beta-tridymite silicon(IV) oxide (P6₃/mmc, hexagonal), shear strain of +2.25% between the [0001] and [11̄00] directions
functional: HSE06@PBE
calculated min. direct gap: 7.127 eV
measured: unstrained SiO2 (P42/mnm): optical gap = 8.75 eV (single crystal, 290 K, optical absorption threshold)

SnNbPb₂S₆ (P4/mmm, tetragonal)
functional: GGA-PBE
formation enthalpy: -0.33 eV atom⁻¹

SrNaP (P6̄2m, hexagonal), (0001) in-plane biaxial strain of +0.5%
functional: HSE06@PBE
calculated min. direct gap: 1.933 eV

SiSn (F-43m), +1% uniaxial strain along [111]
functional: GGA-PBE
lowest optical phonon frequency at Γ (imaginary shown as negative): 329.4 cm-1

plumbous oxide, sheet, biaxial in-plane strain ε = +1.5%
functional: GGA-PBEsol
IP: 4.60 eV

tungsten(VI) sulfide (P4̄2₁m, tetragonal)
functional: GGA-PBEsol
remark: doubtful
N(E) within ~0.4 eV of E_F: 0.524 states/eV per atom

NaLaHf2O6 (P4/mmm), at 3 GPa
functional: GGA-PBE
cell volume per atom: 13.6 Å^3/atom

tetragonal silicon(IV) sulfide (I4̄2d, tetragonal)
functional: GW (G₀W₀@PBEsol)
calculated min. direct gap: 4.087 eV

AlCo₂IrTi₂ (Amm2, orthorhombic), (100) in-plane biaxial strain of +0.75%
functional: GGA-PBEsol
calculated E_g: 0.00 eV

SnGeSi2O8 (C2)
functional: GGA-PBEsol
m_e*: 0.64 m0

tantalum(IV) iodide (P4/mcc, tetragonal)
functional: GGA-PBE
cell volume per atom: 50.8 Å^3/atom

TiHfSi₂ (Cmmm, orthorhombic)
functional: RPBE
remark: doubtful
N(E) within ~0.2 eV of E_F: 0.464 states/eV per atom